CuHgSeCl (Pbam): calculated and measured properties

### Volume
| source | value | notes |
|---|---|---|
| r2SCAN | 24.03 Å³/atom | calculated |
| r2SCAN+rVV10 | 23.35 Å³/atom | calculated |
| r2SCAN+D4 | 23.43 Å³/atom | calculated |
| PBE | 25.53 Å³/atom | calculated |
| lab | 23.54 Å³/atom | diffraction |